First-principles data

HSE06 gives BaAg2GeSSe3 (P1) (-2% uniaxial strain along [100]) a V/N of 26.3 Å³/atom. r2SCAN+SOC predicts that rhombohedral Ag₃Si₂ (R-3m) has a N(E) within ~0.2 eV of E_F of 0.276 states/eV per atom. PBEsol gives tetragonal CsO₄Rb₂Re (I-4) (+2.4% biaxial strain in the (001) plane, other dimensions held) a static dielectric constant κ of 11.5. LDA predicts that tetragonal GeS₄Sn (I-4) (remark: doubtful: it relaxed to a cell whose proportions differ from the given one's by over 8%) has a V/N of 23.5 Å³/atom. PBEsol predicts that tetragonal FeMn₂Ti₃ (P4/mmm) (remark: without LO-TO splitting) has a highest-frequency Γ mode without LO–TO splitting of 336 1/cm. r2SCAN+D3(BJ) gives NbMo3S2Se6 (P3m1) a volumetric mass density of 6.309 g/cm^3, a mean nearest-neighbour distance of 2.503 Å, a lattice parameter along the a axis of 3.305 Å, a c-axis lattice parameter of 25.56 Å and an average of the 6 shortest interatomic distances from the Nb site of 2.566 Å. HSE06 gives Ta3PdZn2 (P4/mmm) a compression modulus of 179 GPa. HSE06 gives cubic AgCa₂Sn (Fm-3m) a formation energy from the elements of -0.53 eV atom⁻¹. LDA predicts that monoclinic Al₈CoNi₂Pt (C2/m) (remark: doubtful: the cell and its end members may not have kept one structure) has an excess enthalpy over a mechanical mixture of Cmmm Al₄PtNi and Cmmm Al₄CoNi of 23.66 meV/atom. PBEsol gives tetragonal As₂BaIr₂ (I4/mmm) a V/N of 20.8 Å³/atom. PBEsol predicts that Ni5Sb (Cmmm) has a formation energy from the elements of -0.10 eV atom⁻¹. HSE06 predicts that tetragonal RuTi (P4/mmm) (remark: doubtful: it includes the strain energy of another functional's geometry) has a formation energy from the elements of -1.01 eV atom⁻¹. As measured, RuTi (Pm-3m) has a formation enthalpy of -154 kJ/mol, or -0.7981 eV/atom (calorimetry). optB88-vdW gives rock-salt AsIn a V/N of 24.4 Å³/atom. As measured, AsIn (F-43m) has a volume of 27.79 Å³/atom (diffraction). r2SCAN predicts that rhombohedral Cd₄HgSSe₄ (R3m) has a frequency of the lowest Γ-point optical mode (negative values denote imaginary frequencies) of 19.17 1/cm. PBEsol predicts that rhombohedral AsCu₃Mg₂ (R-3m) has a frequency of the lowest Γ-point optical mode (negative values denote imaginary frequencies) of 85.10 1/cm. HSE06 gives hexagonal AgRbTe (P-6m2) a computed smallest direct gap of 1.346 eV. MACE-MPA-0 (machine-learned potential) predicts that rhombohedral HIrSSe (R3m) has a frequency of the lowest Γ-point optical mode (negative values denote imaginary frequencies) of 172.1 1/cm. WC predicts that D022 VPt3 (I4/mmm) has a magnetic moment of 0.13 μB/atom. Experiment gives it a saturation moment per atom of 0.025 μB (4.2 K, high-field magnetization to 150 kOe). r2SCAN predicts that orthorhombic Au₄InSn (Cmmm) has a computed band gap E_g of 0.00 eV. r2SCAN predicts that trigonal C₄Si₃Ti (P3m1) (at 2.5 GPa) (remark: without LO-TO splitting) has a highest-frequency Γ mode without LO–TO splitting of 886 1/cm. Stillinger-Weber (force field) predicts that tetragonal HgTe₂Zn (I-42d) (at 4.5 GPa) (remark: without LO-TO splitting) has a highest-frequency Γ mode without LO–TO splitting of 284 1/cm. HSE06 predicts that AgPbAlTe3 (Cm) has a computed band gap E_g of 1.52 eV. AM05 gives trigonal Ge₂Pt₂Rh (P-3m1) a V/N of 16.2 Å³/atom. PBEsol predicts that MoNiGe2 (P4mm) (on the lattice of MoNiCu2) (remark: doubtful) has a product of resistivity and electron mean free path along the c direction of 18.23 10⁻¹⁶ Ω m².